Simulation summary

[MACE-MPA-0 (machine-learned potential)] fcc Au, at 7.5 GPa: atomic volume = 17.2 Å³/atom [measured: Au (Fm-3m) at ambient pressure: volume 16.88 Å³/atom (293 K, diffraction)]
[MACE-MPA-0 (machine-learned potential)] V2FeAu in P4/mmm: atomic volume = 14.2 Å³/atom
[DFT-PBE] PtCoGeSi in Pmc21, -3% uniaxial strain along [100]: atomic volume = 14.2 Å³/atom
[DFT-r2SCAN] CuMnO2 in P-1, at 3 GPa: atomic volume = 11.2 Å³/atom [measured: CuMnO2 (C2/m) at ambient pressure: volume 11.38 Å³/atom (diffraction)]